DFT results

* Heusler Ru2MnSi: optB88-vdW ΔEf -0.4 eV/atom
* wolframite-type zinc tungstate: rVV10 (remark: without LO-TO splitting) top zone-centre optical mode 857 cm⁻¹ [observed: highest zone-centre phonon 906 cm⁻¹ (Raman spectroscopy)]
* rutile zinc fluoride (space group No. 136): HSE06+D3 a 4.702 Å, lattice parameter c 3.135 Å [observed: a = 4.703, c = 3.134 Å (296 K)]
* SrBi2O6 (space group No. 162), at the r2SCAN geometry: QSGW calculated VBM–CBM gap 4.3 eV [observed: optical gap 1.93 eV (diffuse reflectance)]
* Lu5Si3 (space group P63/mcm): MS2 cell volume per atom 22 Å^3/atom [observed: volume 22.35 Å³/atom (diffraction)]
* ilmenite nickel titanate: r²SCAN+U, harmonic (remark: with Born charges and ε∞ in PBEsol+U) highest zone-centre mode frequency (LO/TO splitting included) 762 cm⁻¹
* PbFe12O19 (space group P63/mmc): r²SCAN+D4 Fe spin moment 3.82 μ_B, O spin moment 0.42 μ_B
* CaWO4 (space group I41/a): optB88-vdW ΔEf -2.9 eV/atom [observed: formation enthalpy -392.5 kcal/mol (298 K)]
* Y3Sc2Al3O12 (space group Ia-3d), on the r2SCAN structure: mBJ calculated minimum direct band gap 6.00 eV [observed: band gap 6.0 eV (garnet, 298 K)]
* rock salt barium telluride: r²SCAN-L calculated VBM–CBM gap 1.9 eV
* rock salt vanadium nitride: PBE0 cell volume per atom 9 Å^3/atom [observed: volume 8.82 Å³/atom (293 K, diffraction)]
* Nd3Ni13B2 (space group P6/mmm): PBE+D3 ΔEf -0.4 eV/atom
* Ni3Si (space group Pm-3m): r²SCAN a 3.462 Å [observed: a = 3.504 Å (Cu3Au type)]
* cryolite (sodium hexafluoroaluminate): GGA-PBE ΔEf -3.1 eV/atom [observed: formation enthalpy -3297 kJ/mol (cryolite, monoclinic, 298 K)]
* ZnMoO4 (zinc molybdate) (space group No. 2): PBE+U a 7.071 Å, unit-cell edge length b 8.500 Å, lattice parameter c 10.017 Å, unit cell angle ∠(b, c) 99.06 deg, beta 106.33 deg, γ 102.16 deg
* manganese metasilicate clinopyroxene: optB86b-vdW calculated VBM–CBM gap 1.9 eV